| compound | space group | system | theory | remark | result | experiment |
|---|---|---|---|---|---|---|
| CdHgSe2 | P3m1 | (11-20) surface, 8.8 Å film | PBE+D3(BJ) | doubtful: it includes the strain energy of another functional's geometry | γ_surf 0.33 J/m2 | - |
| matlockite-type SrFCl | P4/nmm | selenium substitutional on chlorine, 1 in 8 | DFT (PBEsol) | - | total magnetic moment per cell 0.998 Bohr magnetons; maximum site-projected spin moment 0.477 Bohr magnetons | - |
| TiGeC₂ | P6₃mc | gallium substitutional on germanium, 1 in 8 | DFT (LDA) | doubtful | mean distance between the dopant and its 4 nearest neighbours 2.051 Å | - |
| Ni₃Pt₅GeSi₃ | Pm | - | DFT (PBE) | - | average distance from Ni to its 13 nearest neighbors 2.821 Å; average distance from Pt to its 13 nearest neighbors 2.843 Å | - |
| Li₃Ag | P6₃/mmc | palladium substitutional on silver, 16.7% Pd | DFT (PBEsol) | - | DOS near E_F (about ±0.4 eV) 0.356 states/eV per atom | - |
| MnPBr | Pca21 | (100) surface, 11.7 Å film | DFT (PBE) | not the ground state | γ_surf -0.37 J/m2 | - |
| Sc₂In₂AlN₅ | C2/m | (100) slab, 18.3 Å film | DFT (PBE) | - | calculated electronic band gap 0.00 eV | - |
| WSe₂ | - | sheet | DFT (PBE) | - | EA 3.55 eV | - |
| WS₂ | P6₃/mmc | sheet, 1 layer | DFT (LDA) | - | EA 4.04 eV | WS2 (R3m): electron affinity = 3.62 eV (film, 1 layer, inverse photoemission with UPS) |
| BSb | - | silicon substitutional on boron in a sheet, 1 in 16 | hybrid DFT (HSE06) | - | total magnetic moment per cell 1 Bohr magnetons; maximum site-projected spin moment 0.139 Bohr magnetons | - |
| LaYO3 | R32 | (10-10) surface, 6.9 Å film | DFT (r2SCAN) | - | ionization potential (IP) 4.58 eV | - |
| As₂Se₃ | P2₁/c | sheet, 3 layers | PET-OMat-S+D3(BJ) (machine-learned potential) | - | cleaving energy 0.45 J/m2 | - |
| Li₆LaYBi₄ | P2/m | neutral antisite yttrium on the lithium sublattice (site 3 of 4), 24-atom cell, from the pure elements | PW91 | - | E_f 0.32 eV | - |
| Sn3S2Se4 | Cm | sheet, 1 layer | optB88-vdW | doubtful: it includes the strain energy of another functional's geometry | E_f -0.31 eV/atom | - |
| Mg₄SnSiO₈ | F-43m | neutral antisite tin on the magnesium sublattice, 28-atom cell, from the pure elements | MACE-MPA-0+D3(BJ) (machine-learned potential) | - | E_f 4.73 eV | - |
| Hg₂ZnS₂Se | P3m1 | (11-20) slab, 8.3 Å film | HSEsol | - | calculated smallest valence-to-conduction band gap at the same k-point 1.726 eV | - |